Crystal	Space group	Case	measured	Method	Calculated lowest direct band-gap energy E_dir [eV]
K₂ThCu₂S₄	#12	pressurized to 6 GPa	K2ThCu2S4 (C2/m) at ambient pressure: band gap 2.17 eV (optical measurement)	HISS	2.121
NaGeAs	R3m	on the lattice of NaGeP	-	DFT-HSE06	2.237